First-principles data

We ran PET-OMAD-S (machine-learned potential) on AsSc2 (space group P4/nmm) and found that its volume is 19 Å³ per atom.

When S2Sc4Ta (space group Cmcm) is calculated with r2SCAN, the Debye temperature from elastic constants is 358.4 K.

We ran HSE06 on a (100) slab of Hf2RuSi2 (space group P4/mbm) (slab thickness = 12.5 Å) and found that its density of electronic states g(E) within roughly 0.2 eV on either side of the Fermi level is 0.404 states/eV per atom.

We ran PBEsol on the Ga_Sn defect (site 2 of 2) in O3SnTa (space group C2) (site fraction 1/6) (remark: doubtful: the moment doesn't fit the electron count, so bands are partly filled on this k-mesh) and found that its computed E_gap (HOMO-LUMO) is 0.000 eV.

We ran MACE-MPA-0 (machine-learned potential) on HgZr (space group P4/mmm) and found that its shear modulus (VRH average) is 40.92 GPa, its VRH-averaged elastic modulus E is 107.8 GPa, its C11 is 131.5 GPa, its C12 is 68.67 GPa, its C13 is 85.55 GPa and its C33 is 144.3 GPa.

When a two-dimensional (2D) nanosheet of α-ClNZr (layer count 1) is calculated with HSE06+D3(BJ), the computed bandgap is 2.9 eV. As measured, bulk ClNZr (R-3m) has a band gap of 3.0 eV.

We ran r2SCAN on double perovskite La2NiO6Ru and found that its volume is 12 Å³ per atom. Experiment gives it a volume of 12.28 Å³/atom (diffraction).

We ran HSE06 on the (100) surface of Sr2MgBi2 (space group Cmc21) (7.3 Å film) and found that its conduction band minimum below the vacuum level is 3.5 eV.

We ran r2SCAN on a (001) slab of Ni4Pd5 (space group Immm) (slab thickness = 10.8 Å) and found that its electron work function is 4.8 eV.

We ran r2SCAN on the (0001) surface of Te (space group P3121) (4.0 Å film) (remark: doubtful) and found that its electron work function is 4.3 eV. When Te (A8, P3121) is measured, the work function is 4.76 eV (photoelectric).

We ran HSE06 on a (10-11) slab of In7Mg2 (space group P-31m) (slab thickness = 8.4 Å) (remark: doubtful: it includes the strain energy of another functional's geometry) and found that its surface energy γ is 0.4 J/m^2.

We ran SevenNet-l3i5 (machine-learned potential) on BaGaPt (space group P4/nmm) and found that its lowest optical phonon frequency at Γ (imaginary shown as negative) is 49.26 cm⁻¹.